Computed values

compound, symmetry, system, experimental value, functional, remark, result
Ti7Fe4Co2, "C2/m, monoclinic", -, -, PBEsol, -, mass density 6.598 g/cm³; nearest-neighbor distance averaged over all atoms 2.465 Å; cell parameter a 8.460 Å; unit cell dimension b 4.796 Å; c-axis length 8.861 Å; cell angle beta (conventional cell) 108.8 degrees
zircon-type ScVO4, I41/amd, "P substituting for V, 1 in 6", "undoped ScVO4 (I41/amd): optical gap 3.49 eV (77 K, lowest band of the luminescence excitation spectrum)", GW (G₀W₀@PBE), -, calculated width of the largest electronic gap close to E_F 4.916 eV; calculated gap between the highest occupied and lowest unoccupied levels 4.916 eV
La2CoMnO6, P21/c, "(010) surface, 8.1 Å film", -, PBEsol, -, "near-Fermi-level density of states (DOS, window half-width ≈ 0.2 eV) 0.482 states/eV per atom; DOS spin polarization near E_F -49.96 %; largest single-site spin moment (m_max) 2.887 μB"
Co3B2O6, "Pnnm, orthorhombic", "substitutional copper on the cobalt site (Cu_Co) (site 1 of 2), 1 in every 12 substituted", -, SOGGA11, not the ground state; doubtful: it includes the strain energy of another functional's geometry, substitution energy 0.58 eV
WPtAu (100) surface, "P4/nmm, tetragonal", 4.2 Å thick, -, HSEsol, doubtful: it includes the strain energy of another functional's geometry, surface energy σ 2.50 J m⁻²
AuTlS2, "P4/mbm, tetragonal", "substitutional gallium on the thallium site (Ga_Tl), 1 in every 8 substituted", -, revTPSS, doubtful: it includes the strain energy of another functional's geometry, substitution energy 0.73 eV
Hg6SSe5, "C2, monoclinic", "substitutional iodine on the selenium site (I_Se) (site 2 of 3), 1 in every 15 substituted", -, HSE06+D3(BJ), -, calculated width of the largest electronic gap close to E_F 1.071 eV; calculated gap between the highest occupied and lowest unoccupied levels 0.000 eV
LiBa2RuO6, Fm-3m, "(110) surface, 5.6 Å film", -, r2SCAN, -, surface energy σ 0.67 J m⁻²